DFT results

crystal & space group & case & theory & remark & result & lab value \\
\hline
Ba3Al2Si2 & - & (010)-oriented film, t ≈ 10 Å, outermost Ba atoms replaced with Sr & DFT (PBE) & - & calculated band gap 0.00 eV & - \\
GaN & C2/m, monoclinic & - & HSE06 hybrid DFT & - & calculated band gap 1.83 eV & GaN (hexagonal (C6v)): band gap 3.5 eV (single crystal, direct) \\
ordered Cr6Cd0.5Hg0.5Ge & Fm-3, cubic & - & PET-OMat-S (machine-learned potential) & - & shear modulus (Hill average) 76.34 GPa; Young's modulus (Hill average) 202.0 GPa; highest zone-centre vibration of the computed cell 365.6 cm⁻¹; energy of mixing from Cr6CdGe and Cr6HgGe in the Pm-3 structure -0.629 meV/atom; Poisson's ratio (Hill average) 0.323; longitudinal speed of sound in a polycrystal 5.801 km/s & - \\
CoTe2 & - & (010)-oriented film, t ≈ 9 Å, outermost Te atoms replaced with S & DFT (PBE) & - & density of states within about 0.2 eV of the Fermi level 0.861 states/eV per atom & - \\
MgZnTe2 & R3m & (11-20) surface, 8.8 Å film & DFT (PBEsol) & - & surface energy 0.32 J/m² & - \\
AgCuNiSn & Pm, monoclinic & - & DFT (PBEsol) & - & lattice constant a 4.976 Å; lattice constant b 4.355 Å; lattice constant c 5.466 Å; β of the conventional cell 90.92 ° & - \\
(11-20)-oriented BP surface & R-3m, rhombohedral & 8.1 Å thick layer & HSE06 hybrid DFT & - & ionization potential 5.87 eV & - \\
(001)-oriented baddeleyite-type TiO2 surface & P21/c, monoclinic & 5.0 Å thick layer & r2SCAN meta-GGA & - & ionization potential 7.81 eV & TiO2 (P42/mnm): ionisation energy 7.36 eV (single crystal, (001) face, photoelectron spectroscopy) \\
wurtzite ZnS & P63mc & As substituting for S, 1 in 18 & PBEsol+D3(BJ) & doubtful: it includes the strain energy of another functional's geometry & substitution energy 2.96 eV & - \\
SrGa2H2 & P-3m1 & (11-20) surface, 4.4 Å film & DFT (PBE) & - & electron affinity 3.16 eV & - \\
Hf3S4Se2 & - & two-dimensional (2D) nanosheet & revPBE & - & electron affinity 4.93 eV & - \\
In6GaAs7 & P1, triclinic & neutral In vacancy (site 1 of 6), 28-atom supercell, elemental reference states & DFT (PBEsol) & - & formation energy 3.15 eV & - \\
Zn3Ti2Ge3 & C2/m & Li substituting for Zn (next to 6 Ge, 4 Ti and 2 Zn), 1 in 9 & DFT-LDA & - & density of states within about 0.4 eV of the Fermi level 0.453 states/eV per atom & - \\
TiSiO4 & C2, monoclinic & - & DFT (PBEsol) & - & lattice constant a 5.598 Å; lattice constant b 9.697 Å; lattice constant c 9.092 Å; density 1.883 g/cm³; mean distance to the nearest neighbour 1.666 Å; β of the conventional cell 90.00 ° & - \\
C15 LaNi2 & Fd-3m, cubic & Zn on the Ni site, substitution level 1/16 & r2SCAN meta-GGA & - & density of states within about 0.4 eV of the Fermi level 0.668 states/eV per atom & - \\
ordered In0.5Al1.5O3 & R3, rhombohedral & - & DFT-LDA & - & hole mass (harmonic mean over directions) 2.154 m_e & - \\